Computed values

crystal, space group, case, theory, remark, result, expt.
LaCuSnS3, P21/m, -2% biaxial strain in the (001) plane, DFT (PBEsol), -, lowest optical phonon frequency at Γ (imaginary shown as negative) 41.06 cm-1; mean clamped-ion dielectric constant 9.771; long-wavelength refractive index n∞ averaged over polarisation directions 3.126, -
MgMnNi4Au2N2, I4/mmm, -, DFT (PBEsol), not the ground state, ΔEf -0.25 eV atom⁻¹, -
orthorhombic ordered In₀.₅Ga₀.₅N, Pmc2₁, -, r2SCAN+D3(BJ), -, calculated Eg^dir 0.866 eV, "In0.5Ga0.5N (alloy, wurtzite, P63mc): band gap = 1.75 eV (film, 295 K, optical absorption)"
trigonal CSi₅, P3m1, -, hybrid DFT (HSE06), doubtful: it includes the strain energy of another functional's geometry, ΔEf 0.29 eV atom⁻¹, -